- tetragonal Zn2SiSb2I2 in P-4m2: r2SCAN+D4 formation energy -0.27 eV per atom
- BaRh2Pb2 in I4/mmm: GGA-PBE formation energy -0.29 eV per atom
- tetragonal osmium thallium phosphide (Os2TlP2) in I4/mmm: r2SCAN+rVV10 formation energy -0.08 eV per atom
- MnP-type CoP: r²SCAN formation energy -0.51 eV per atom [experiment: formation enthalpy = -30 kcal/mol (orthorhombic, 298 K)]
- tetragonal Co2LuB2C in I4/mmm: r²SCAN formation energy -0.42 eV per atom
- rhombohedral ThB2C in R-3m: r2SCAN+rVV10 formation energy -0.61 eV per atom
- 1T'''-MoS2: r2SCAN+rVV10 formation energy -0.80 eV per atom [experiment: MoS2 (P63/mmc): formation enthalpy = -65.8 kcal/mol (298 K)]
- orthorhombic zinc beryllium telluride (ZnBeTe2) in Pmc21: r2SCAN+rVV10 formation energy -0.48 eV per atom
- rhombohedral LuSiCN in R-3m: r²SCAN formation energy -0.84 eV per atom
- monoclinic rubidium gallium oxide (Rb3GaO3) in C2/m: r²SCAN formation energy -1.72 eV per atom
- rhombohedral Ba-Sr-Pd-Cd compound Ba2Sr2Pd11Cd2 in R-3m: r²SCAN formation energy -0.50 eV per atom
- trigonal PON in P32: r²SCAN formation energy -1.26 eV per atom [experiment: PON (alloy, I-42d): formation enthalpy = -371.7 kJ/mol (298 K, high-temperature solution calorimetry in sodium molybdate melt)]
- tetragonal terbium cobalt silicide (TbCo2Si2) in I4/mmm: r²SCAN formation energy -0.76 eV per atom
- tetragonal Ce2N2Te in I4/mmm: r2SCAN+rVV10 formation energy -1.83 eV per atom
- ThSc2ZrSb2 in P2221: r2SCAN+rVV10 formation energy -0.78 eV per atom
- half-Heusler SnCuMg: r²SCAN formation energy -0.19 eV per atom